orthorhombic tridymite (SiO₂) in C222₁, No. 20 / DFT-PBE / calculated Eg (direct): 5.493 eV; vs observed: SiO2 (P42/mnm): optical gap = 8.75 eV (single crystal, 290 K, optical absorption threshold)
CuAu-type In₀.₅Ga₀.₅P, Si-on-P substitution, 1 in 16 / PBE+D3 / calculated largest gap near EF: 0.828 eV / calculated occupied-unoccupied gap: 0.000 eV; vs observed: undoped In0.5Ga0.5P (alloy, F-43m): band gap = 1.85 eV (direct)
GaSe, sheet / PBE+D3(BJ) / ionization potential (IP): 5.86 eV
ordered Hf₀.₅Ti₀.₅Se₂ in C2/m, No. 12, sheet, 3 layers / PBE+D3(BJ) (remark: doubtful) / electronic density of states near the Fermi level (within about 0.2 eV): 0.172 states/eV per atom